Calculated properties

Li2TaO3 (C2/m), ordered variant in C2/m by r²SCAN => a-axis lattice constant 5.231 Å, b lattice parameter 8.789 Å, cell parameter along the c axis 5.239 Å, density 7.042 g cm⁻³, average nearest-neighbor distance 2.013 Å, β (conventional cell) 108.0 degrees
ZrSeS4 (P2/m) by HSE06+D3 => a-axis lattice constant 5.946 Å, b lattice parameter 3.599 Å, cell parameter along the c axis 6.300 Å, density 3.676 g cm⁻³, average nearest-neighbor distance 2.493 Å, β (conventional cell) 89.93 degrees
MoCo3Si4 (R3), under biaxial strain of +0.5% in the (0001) plane by OFR2 => calculated energy band gap 0.0 eV
CaMgPF (P4/nmm) by SCAN+rVV10 => electron effective mass m* 0.41 m₀
C20H46N2O2Zn2 (P-1) by r²SCAN+D3(BJ) (remark: doubtful: the cell isn't fully relaxed) => electron effective mass m* 1.13 m₀
Co2NiSn (P4/mmm) by HSEsol => lowest zone-center optical phonon frequency (negative if imaginary) 127.8 cm^-1
CuPt-ordered In2AsSb (R3m) by r²SCAN+D3(BJ) => DOS near E_F (about ±0.2 eV) 0.024 states/eV per atom
Co2Cu3Al3 (Pmmm) by HSE => DOS near E_F (about ±0.2 eV) 0.211 states/eV per atom, degree of spin polarisation around E_F -6.20 %, largest local magnetic moment (spin contribution) 1.697 μB
InBN2 (P-3m1) by PET-OMat-S (machine-learned potential) => formation energy from the elements 0.4 eV per atom
C7H5NO5 (P-1), -1.6% biaxial strain in the (100) plane by r²SCAN+D3(BJ) => calculated min. direct gap 2.730 eV
Pd2InTe (P-6m2) by MACE-MPA-0 (machine-learned potential) => volume per atom 21 Å3/atom
LaNiSb (P6_3/mmc) by HSE => DOS near E_F (about ±0.4 eV) 0.339 states/eV per atom
Ba2YFe3O8 (P4/mmm), under biaxial strain of -0.75% in the (100) plane by r²SCAN => net spin moment 1.0 μ_B/atom
Ru2Co2Ag (I4mm) by rVV10 (remark: doubtful: it includes the strain energy of another functional's geometry) => formation energy from the elements 0.3 eV per atom
rock-salt caesium fluoride (Fm-3m) by GGA-PBEsol (remark: without LO-TO splitting) => ω_max(Γ) 114 cm^-1; vs experimental value: CsF (Fm-3m): highest zone-centre phonon = 127 cm⁻¹ (film, far-infrared transmission)
Ta4AlPb (I422) by rev-vdW-DF2 (remark: doubtful: it includes the strain energy of another functional's geometry) => formation energy from the elements 0.4 eV per atom
Zr2TiPtS8 (P2/m) by HSE06+D3 => volume per atom 21 Å3/atom
AgInS2 (silver indium disulfide) (P3m1) by GGA-PBEsol (remark: doubtful: the average over energy may be far from the value at the Fermi level itself, and can even change the other way) => DOS near E_F (about ±0.2 eV) 0.179 states/eV per atom
Fe4Si3Ge3 (C222) by r²SCAN => volume per atom 13 Å3/atom
CrNi2Al3 (P4/mmm), under biaxial strain of +2% in the (001) plane by r²SCAN (remark: not the ground state) => net spin moment 0.0 μ_B/atom
CrCoPt2 (P4/mmm), +4.5% biaxial strain in (001), no Poisson relaxation by MGGAC => net spin moment 1.4 μ_B/atom
Fe4AlSi3 (P4/mmm) by DFT-LDA => DOS near E_F (about ±0.2 eV) 0.448 states/eV per atom
Sc5Ga3N8 (Cmmm) by GGA-PBEsol => electron effective mass m* 0.24 m₀
Au2Sb3 (P6_3/mmc) by PET-OMat-S (machine-learned potential) => volume per atom 26 Å3/atom